DFT results

| compound | symmetry | system | method | remark | result | measured |
|---|---|---|---|---|---|---|
| InYLi2SeS3 | Pm | - | r2SCAN meta-GGA | - | effective mass of electrons 0.42 mₑ | - |
| La6BiO12 | R-3 | - | DFT (PBEsol) | - | cell volume per atom 16 Å³/atom | - |
| BeS | P-3m1 | - | SCAN+rVV10 | - | calculated lowest direct bandgap 5.194 eV | - |
| ZnSc2Nb3 | P4/mmm | on the lattice of Zr3Sc2Zn | DFT-LDA | - | calculated bandgap energy 0.0 eV | - |
| SbBiTeSe2 | Cm | - | SCAN+rVV10 | - | calculated bandgap energy 0.6 eV | SbBiTeSe2 (tetradymite solid solution, R-3m): band gap = 0.3 eV (77 K, scanning tunneling spectroscopy) |
| chalcopyrite SnZnP2 | I-42d | at 2 GPa | revTPSS | - | calculated bandgap energy 1.1 eV | SnZnP2 (I-42d) at ambient pressure: band gap = 1.66 eV (298 K, direct) |
| AlPt2MgSr | I-4m2 | - | optPBE-vdW | - | density of states N(E) averaged over approximately EF ± 0.2 eV 0.421 states/eV per atom | - |
| ScMgSe2 | P4/mmm | - | PET-OMat-S (machine-learned potential) | - | K0 70 GPa | - |
| Au2KRbSeS | Amm2 | - | HSE06 hybrid DFT | - | calculated bandgap energy 2.8 eV | - |
| HgCdMgSe3 | P-4m2 | - | r2SCAN meta-GGA | - | effective mass of electrons 0.11 mₑ | - |
| ZrCu2Na2Se4 | C2/m | - | r2SCAN meta-GGA | - | volumetric mass density 5.111 g/cc; mean nearest-neighbor separation 2.579 Å; lattice constant a 14.23 Å; lattice parameter b 3.875 Å; lattice constant c 7.385 Å; lattice parameter β (conventional cell) 112.2 deg | - |
| HfZnN2 | R-3m | - | DFT (PBEsol) | without LO-TO splitting | highest Γ-point phonon frequency 812 cm^-1 | - |